Formula, Space group, Functional, Volume per atom [Å^3/atom], lab value
W2Co21B6, Fm-3m, DFT-r2SCAN, 9.7, volume 9.97 Å³/atom (diffraction)